First-principles data

[r2SCAN50] cubic spinel germanium nitride, biaxially strained by -1.6% in the (110) plane: strong optical absorption onset E_onset at 10 μm⁻¹ = 7.667 eV, optical reflectivity at a wavelength of 589 nm = 13.08 %, refractive index at 589 nm = 2.133, extinction coefficient at 589 nm = 0.000, refractive index at 193 nm = 2.433, extinction coefficient at 193 nm = 0.001; vs experiment: unstrained Ge3N4 (Fd-3m): refractive index = 2.4 (Brillouin scattering combined with laser ultrasonics)
[TPSSh] WZ gallium arsenide, under +5.4% shear between [0001] and [1-100]: theoretical band gap = 1.1 eV; vs experiment: unstrained GaAs (sphalerite, F-43m): band gap = 1.42 eV (298 K)
[DFT (PBEsol)] Ti5Ir7 in P-3m1: formation energy per atom = -0.5 eV per atom
[Stillinger-Weber (force field)] Zn4SSe2Te in R3m: B0 = 88 GPa
[hybrid DFT (HSE06)] NbW2Pt2Al4 in C222, at 2 GPa: theoretical band gap = 0.0 eV
[LAK] Ta2Se3 in P21/m, biaxially strained by -3% in the (001) plane: theoretical band gap = 0.0 eV
[SevenNet-0 (machine-learned potential)] BaSrScNbO6 in R3: cell volume per atom = 14 Å³ per atom
[PBEsol+DMFT] Mn3CoFe6Ni6 in I4mm: theoretical band gap = 0.0 eV
[DFT (r2SCAN)] Ag4Cu3Al in I4/mmm, +3.6% uniaxial deformation along [001]: a-axis lattice constant = 3.900 angstrom, lattice parameter c = 15.66 angstrom, calculated density = 9.052 g/cc, average nearest-neighbor distance = 2.741 angstrom, d_min(Ag–first shell) = 2.736 angstrom, longest Ag bond length in the first coordination shell = 2.782 angstrom
[DFT (r2SCAN)] NaCuSe in Cmme, biaxially strained by -2% in the (001) plane (remark: doubtful: it relaxed to a cell whose proportions differ from the given one's by over 8%): median optical transition energy E_med = 5.383 eV, ΔE vs. the undeformed cell = 0.807 meV per atom, average of the two in-plane principal stresses (tension taken as positive) = -0.369 GPa
[DFT (PBEsol)] SnTe2 in Pa-3: elastic stiffness constant C11 = 28.10 GPa, elastic stiffness constant C12 = 33.87 GPa, elastic stiffness constant C44 = 1.81 GPa
[hybrid DFT (HSE06)] MgAg2GeTe4 in I-42m: theoretical minimum direct band gap = 0.821 eV